First-principles data

## CsHF in C2/m, #12, uniaxial strain ∥ [100]: -1.5%
CAM-B3LYP results
theoretical band gap Eg: 10.25 eV

## MgHfRuAu in F-43m, #216
PET-MAD-S 1.6 (machine-learned potential) results
elastic stiffness constant C11: 133.0 GPa
elastic stiffness constant C12: 144.0 GPa
elastic stiffness constant C44: 53.69 GPa

## Mg6LaHf in P4/mmm, #123
PET-OMat-S (machine-learned potential) results
elastic stiffness constant C44: 38.99 GPa
ν (Hill average): 0.236
longitudinal sound velocity vl (polycrystalline): 4.341 km/s
isotropic aggregate VS: 2.553 km/s
ΘD (elastic): 291.5 K

## LaLiO2 in P63/mmc, #194
DFT-LDA results
mean electronic dielectric constant ε∞: 3.573
polarization-averaged long-wavelength refractive index: 1.890
signed birefringence (nε − nω): -0.273

## PtSe2Cl6 in P-1
rVV10 results
mass density: 3.915 g/cm³
mean NN distance: 2.263 Å
cell parameter a: 4.959 Å
b: 6.135 Å
lattice parameter c: 8.275 Å
average first-shell bond length around the Cl site: 2.268 Å

## MoPdSe4 in P21/c
SevenNet-l3i5 (machine-learned potential) results
K0: 99 GPa

## GaAlB2Sb4 in Pmm2, #25, under biaxial strain of +1% in the (001) plane
optPBE-vdW results
E_strain: 1.698 meV/atom
⟨σ∥⟩ (tension positive): 1.108 GPa

## ScRhNi2 in P4/mmm, #123
HSE06 hybrid DFT results
remark: doubtful: it relaxed to a cell whose proportions differ from the given one's by over 8%
magnetization M: 0.33 μB per atom

## Ga2AlAsSb2 in I-4m2, #119
DFT (PBEsol) results
lowest zone-center optical phonon frequency (negative if imaginary): 53.22 cm-1

## D022 TaPd3
SevenNet-l3i5 (machine-learned potential) results
formation energy: -0.49 eV per atom
experiment: formation enthalpy -144.4 kJ/mol (direct synthesis calorimetry at 1473 K)

## TiAg5 in P4/mmm
EAM (force field) results
volume: 17.3 Å³ per atom

## H2InIBr4 in P1
rVV10 results
formation energy: -0.64 eV per atom

## RhLiCu4 in F-43m, #216
HISS results
DOS near EF (about ±0.2 eV): 0.247 states/eV per atom
G_VRH: 51.69 GPa
Hill-averaged Young's modulus: 134.7 GPa
elastic stiffness constant C11: 166.1 GPa
elastic stiffness constant C12: 87.58 GPa
elastic stiffness constant C44: 62.16 GPa

## orthorhombic Sb2Se3 in Pnma, #62, under biaxial strain of -2% in the (010) plane
TASK results
theoretical lowest direct band-gap energy E_dir: 1.519 eV
experiment: unstrained Sb2Se3 (orthorhombic, Pnma): smallest direct gap 1.17 eV (298 K)

## wolframite-type InNbO4, pressurized to 2 GPa
HSE06 hybrid DFT results
cell parameter a: 4.831 Å
b: 5.765 Å
lattice parameter c: 5.123 Å
mass density: 6.326 g/cm³
mean NN distance: 1.942 Å
smallest first-neighbour distance of oxygen: 1.870 Å
experiment: InNbO4 (P2/c): a = 4.836, b = 5.771, c = 5.144 Å (powder X-ray diffraction, on the paper's own axes)

## ZnAg2SiS4 in Pmn21
MGGAC results
average electron effective mass: 0.26 m_0